We ran rigid-ion Morse (force field) on Ba2ZrSnO6 [Fm-3m] (at 6 GPa) and found that its V/N is 14 Å3/atom.
When Au3In [P-3m1] is calculated with GGA-PBEsol, the V/N is 18 Å3/atom. Experiment gives Au3In (Pmmn) a volume of 17.98 Å³/atom (diffraction).
We ran GGA-PBE on orthorhombic cesium lead bromide and found that its V/N is 40 Å3/atom. Measurements on it find a volume of 39.83 Å³/atom (diffraction).
When cubic perovskite cesium calcium bromide [Pm-3m] is calculated with GGA-PBEsol, the V/N is 36 Å3/atom.
When BiSbSe3 [R3m] is calculated with r²SCAN+rVV10, the V/N is 28 Å3/atom.
When Ag5PdSn2 [Pm] is calculated with GGA-PBEsol, the V/N is 18 Å3/atom.
When Pb2SSe [Pmm2] is calculated with GGA-PBEsol, the V/N is 27 Å3/atom.
We ran GGA-PBE on GeSi7 [P-43m] (-1% uniaxial strain along [111]) and found that its V/N is 21 Å3/atom.
We ran PBE+D3(BJ) on antimony selenide (Sb2Se3) [Pnma] and found that its V/N is 26 Å3/atom. In the lab, it shows a volume of 27.09 Å³/atom (diffraction).
When SnGeSi2O8 [Cmm2] (-2% uniaxial strain along [100]) is calculated with rigid-ion Morse (force field), the V/N is 9 Å3/atom.
We ran GGA-PBEsol on calcium fluoride (CaF2) [Pnma] (-3% uniaxial strain along [010]) and found that its V/N is 12 Å3/atom. In the lab, unstrained CaF2 (Fm-3m) shows a volume of 13.50 Å³/atom (100 K, diffraction).
We ran GGA-PBE on Mg2ZnO3 [Immm] and found that its V/N is 10 Å3/atom.